Simulation summary

yttrium fluoride (space group Pnma), under biaxial strain of +4.5% in the (001) plane by GGA-PBE -> volume 13 Å³/atom; vs experimental value: unstrained YF3 (Pnma): volume 11.96 Å³/atom (diffraction)
rock-salt PbTe (space group Fm-3m) by DFT-LDA -> volume 32 Å³/atom; vs experimental value: volume 33.36 Å³/atom (120 K, diffraction)
CGePb2 (space group R3m) by r²SCAN -> volume 25 Å³/atom
Cl2CsNa (space group R-3m) by PET-OMAD-S (machine-learned potential) -> volume 30 Å³/atom
Ga2In4P3Sb3 (space group Cm) by MACE-MPA-0+D3(BJ) (machine-learned potential) -> volume 28 Å³/atom
Ge3O8Si (space group P2), under biaxial strain of -0.75% in the (100) plane by rigid-ion Morse (force field) -> volume 9 Å³/atom
W3SO12 (space group P4mm), at 4 GPa by GGA-PBEsol -> volume 13 Å³/atom
MgO3Zn2 (space group Cm), ordering with Cm symmetry, 39% of pairs unlike by MACE-MPA-0+D3(BJ) (machine-learned potential) -> volume 12 Å³/atom
Bi2Pb2Se5 (space group P-3m1), under biaxial strain of +1% in the (0001) plane by GFN1-xTB (tight binding) -> volume 26 Å³/atom
Ag2CoO7V2 (space group P-421m) by PBE+U -> volume 16 Å³/atom
CHfNZr (space group Cm), +0.8% uniaxial deformation along [100] by DFT-LDA -> volume 12 Å³/atom
Ni5PtSi3 (space group Amm2) by GGA-PBEsol -> volume 12 Å³/atom
MgO2Zn (space group Cm) by GGA-PBEsol -> volume 12 Å³/atom
HfS3 (space group P21/m) by r2SCAN+rVV10 -> volume 20 Å³/atom
rock-salt rubidium bromide by GGA-PBEsol -> volume 40 Å³/atom; vs experimental value: volume 40.65 Å³/atom (diffraction)
C2Cr3N (space group P-62m), under biaxial strain of +0.8% in the (0001) plane by GGA-PBE (remark: doubtful) -> volume 8 Å³/atom
CdIn2Se2Te2 (space group C2), +3% uniaxial deformation along [100] by PBEsol+D3(BJ) -> volume 30 Å³/atom
Cu2NiRu (space group P4/mmm) by LAK (remark: doubtful) -> volume 13 Å³/atom
iron arsenide (space group F-43m) by GGA-PBEsol -> volume 17 Å³/atom; vs experimental value: FeAs (Pnma): volume 13.82 Å³/atom (diffraction)
Pt2SSe3 (space group P-1) by vdW-DF-cx -> volume 21 Å³/atom
Al2As3Ga (space group Imm2), at a pressure of 1.5 GPa by PET-OMAD-S+D3(BJ) (machine-learned potential) -> volume 22 Å³/atom
orthorhombic tridymite (silica) (space group C2221) by GGA-PBE -> volume 16 Å³/atom; vs experimental value: volume 15.08 Å³/atom (diffraction)
face-centered cubic cobalt by GGA-PBE -> volume 11 Å³/atom; vs experimental value: volume 11.13 Å³/atom (diffraction)
C15 Ru2Th, under biaxial strain of -1% in the (001) plane by r²SCAN -> volume 19 Å³/atom; vs experimental value: unstrained Ru2Th (Fd-3m): volume 18.67 Å³/atom (diffraction)
MoS6TaW (space group P3m1), under biaxial strain of -1.5% in the (0001) plane by r2SCAN+D3(BJ) -> volume 18 Å³/atom
SnMgSSe (space group Pmm2) by r²SCAN -> volume 24 Å³/atom
AlInPSb (space group Pmm2) by GGA-PBE -> volume 28 Å³/atom
CdSnO3 (space group C2/m), -1.6% biaxial strain in the (100) plane by GGA-PBEsol -> volume 13 Å³/atom
Sr5NiSn3O12 (space group P31m) by PBE+U -> volume 15 Å³/atom
CaCu5 (space group P6/mmm), under biaxial strain of +1% in the (0001) plane by PET-OMAD-S (machine-learned potential) -> volume 15 Å³/atom
HgMnSe2 (space group Cm) by SevenNet-0+D3(BJ) (machine-learned potential) -> volume 27 Å³/atom
Ge3Pb4Sn5 (space group P3m1) by GGA-PBEsol -> volume 33 Å³/atom